Computed values

When Ca2N in R-3m is calculated with optB86b-vdW, the volumetric mass density is 2.24 g/cm^3, the energy relative to competing phases is -75 meV atom⁻¹ and the electronic DOS g(EF) is 0.31 per eV per atom.

We ran r2SCAN on the (101) surface plane of Cu2YSi2 in I4/mmm, tetragonal and found that its surface formation energy is 1.69 J m⁻².

When Ba4Ca2LaAgHf8O24 in Pm (temperature: 300) is calculated with Boltzmann equation in r2SCAN, the κl,avg at T = 300 K (r²SCAN) is 1.7 W m-1 K-1, the lattice contribution to the thermal conductivity along the least conducting axis at 300 K, calculated by solving the BTE with the r²SCAN functional is 1.41 W m-1 K-1, the max-to-min anisotropy ratio of the phonon thermal conductivity at 300 K from r²SCAN BTE calculations is 1.33, the mean phonon Γ/ω (r2SCAN, 300 K) is 4.3 % and the Wigner coherence term as a fraction of the total lattice thermal conductivity at 300 K (r2SCAN, Boltzmann transport) is 44.87 %.

We ran a learned potential, on a structure that the potential relaxed and DFT didn't on ZnGe2Br6 in Cm, monoclinic and found that its V_MLIP (MLIP-relaxed geometry, not DFT-relaxed) is 29.42 Å3/atom, its MLFF formation energy E_form of the MLFF-optimised structure without DFT re-optimisation is -0.714 eV/atom and its MLIP energy above competing phases (MLIP-relaxed structure, no DFT relaxation) is 51 meV atom⁻¹.

We ran r2SCAN+U on Cu2Ac2O5 in Pbam, orthorhombic and found that its net magnetization is 0.00 μB per atom.

We ran r2SCAN on MgAg2GeTe4 in I-42m, tetragonal and found that its shear modulus μ is 14 GPa and its Young's modulus E is 37 GPa.

When Zn2Sn2As3P in C2 is calculated with r2SCAN+rVV10, the lattice contribution to the thermal conductivity along a at 300 K (Boltzmann transport, r2SCAN functional) is 18.81 W m-1 K-1, the b-axis κl at T = 300 K obtained by solving the BTE with the r²SCAN functional is 18.72 W m-1 K-1, the lattice thermal conductivity along the c axis at 300 K (BTE, r2SCAN) is 17.57 W m-1 K-1, the phonon MFP at 50% of cumulative κL at 300 K from the Boltzmann transport equation with r2SCAN is 335.2 nm, the average lattice thermal conductivity κL at 300 K without isotope scattering (Boltzmann transport equation, r2SCAN) is 19.08 W m-1 K-1 and the Γ_4ph/Γ_total of heat-carrying phonons at 300 K (r2SCAN, BTE) is 9.9 %. Experimentally, ZnSnP0.5As1.5 (alloy, I-42d) has a thermal conductivity of 2.8 W/(m K) (300 K, flash thermal diffusivity).

We ran r2SCAN on Cd3Mg2Sr in P6/mmm, hexagonal and found that its volumetric mass density is 5.19 g/cm^3, its energy relative to competing phases is 14 meV atom⁻¹, its E_coh is 1.64 eV/atom and its electronic DOS g(EF) is 0.39 per eV per atom.

We ran r2SCAN+rVV10 on the (111) surface plane of half-Heusler InLiSi and found that its surface formation energy is 0.43 J m⁻².

When SiSe2 in I-42d, tetragonal is calculated with HSE06, on the structure from r2SCAN+rVV10, of the electrons alone, at long wavelengths, the Δn (HSE06) is 0.019 and the index of refraction calculated with HSE06 is 2.410.

We ran r2SCAN, of the electrons alone, at long wavelengths on SiP3H in R3, rhombohedral and found that its linear birefringence is 0.162 and its n is 3.010.

We ran r2SCAN on Mo2Hf2C3 in C2/m, monoclinic and found that its volume per atom is 12.7 Å3/atom.

When Lu2Pb4O7 in Iba2, orthorhombic is calculated with r2SCAN, the computed Kane energy at the minimum direct band gap is 0.17 eV.

We ran r2SCAN on Zn3Ag2Cu in P4/mmm, tetragonal and found that its net transport spin polarization along the majority-spin direction is 0.00 %, its lowest intraband plasma frequency over all polarization directions is 8.53 eV, its free-carrier plasma frequency along the direction where it is highest is 8.74 eV, its ρ0λ is 8.9 10⁻¹⁶ Ω m², its best-axis ρλ product is 8.5 10⁻¹⁶ Ω m² and its ρλ along the worst axis is 9.9 10⁻¹⁶ Ω m².

We ran Boltzmann equation in r2SCAN on Ruddlesden–Popper In2La2BaO7 and found that its Wigner coherence term as a fraction of the total lattice thermal conductivity at 300 K (r2SCAN, Boltzmann transport) is 28.83 % and its average phonon broadening relative to mode frequency at 300 K from the BTE with the r2SCAN functional is 4.42 %.

When PaErBa2O6 in C2/m, monoclinic is calculated with HSE06 (remark: 4f levels left out), the computed smallest direct gap is 5.48 eV and the computed energy gap including spin-orbit interaction is 5.10 eV.